Simulation summary

| Formula | Symmetry | Case | Method | Remark | Highest zone-center phonon [cm-1] | experiment |
|---|---|---|---|---|---|---|
| La4S2TeSeH4 | C2/m | +1.6% biaxial strain in the (001) plane | r²SCAN | without LO-TO splitting | 1060 | - |
| BaAg5 | F-43m | - | r²SCAN | without LO-TO splitting | 189 | - |
| LaOsSi3 (lanthanum osmium silicide) | I4mm | - | PET-OMat-S (machine-learned potential) | without LO-TO splitting | 385 | - |
| BaCrF6 (barium chromium fluoride) | R-3m | +1% biaxial strain in the (0001) plane, other dimensions held | PBEsol | without LO-TO splitting | 597 | - |
| silver tetraiodozincate (Ag2ZnI4) | I-4 | - | PBEsol | without LO-TO splitting | 180 | - |
| intermetallic TaIrCu4 | F-43m | - | HSE06 | without LO-TO splitting | 389 | - |
| Mg2BeZnSe4 | I-42m | - | HISS+SOC | without LO-TO splitting | 468 | - |
| YCo4Ga | F-43m | - | PET-OMat-S (machine-learned potential) | without LO-TO splitting | 298 | - |
| Si3H12GaN | R3m | - | r2SCAN+D3(BJ) | without LO-TO splitting | 2287 | - |
| Pb3MgSe4 (lead magnesium selenide) | P4/mmm | - | HSE06 | without LO-TO splitting | 224 | - |
| Pb3SnSTe3 | R3m | -1% uniaxial strain along [0001] | r²SCAN | without LO-TO splitting | 183 | - |
| La4O (lanthanum oxide) | Pm-3m | -1.6% biaxial strain in the (110) plane | HSE06 | without LO-TO splitting | 258 | - |
| orthorhombic SiS2 | Ibam | +1.5% uniaxial strain along [100] | HSE06+D3 | without LO-TO splitting | 637 | unstrained SiS2 (bulk chain structure of edge-sharing tetrahedra, Ibam): highest zone-centre phonon 630 cm⁻¹ (Raman) |
| intermetallic CaLaAuCu | Amm2 | - | PBEsol | without LO-TO splitting | 191 | - |
| Ge2MgSe2Te | Immm | - | SevenNet-0 (machine-learned potential) | without LO-TO splitting | 202 | - |
| MnIrCoGe | F-43m | at 12 GPa | HSE06 | without LO-TO splitting | 287 | - |
| Ba2LiAuAs2 (barium lithium gold arsenide) | P-6m2 | +2% biaxial strain in the (10-10) plane, other dimensions held | PBEsol | without LO-TO splitting | 341 | - |
| w-boron nitride | - | - | r2SCAN+D4 | without LO-TO splitting | 1150 | BN (hexagonal, AA' stacking, P63/mmc): highest zone-centre phonon 1367 cm⁻¹ (infrared spectroscopy) |
| HfGe3O8 | Pm | - | PBEsol | without LO-TO splitting | 902 | - |
| HfNbMoN3 (hafnium niobium molybdenum nitride) | P312 | - | PBEsol | without LO-TO splitting | 597 | - |
| RbInSe (rubidium indium selenide) | Cmcm | - | r²SCAN | without LO-TO splitting | 182 | - |
| TaWS2Se2 | P3m1 | - | optB88-vdW | without LO-TO splitting | 392 | - |
| intermetallic ScPd2Ga2 | P-3m1 | - | HSE06 | without LO-TO splitting | 243 | - |
| Tl4As3Bi | P-43m | - | GAM | without LO-TO splitting | 138 | - |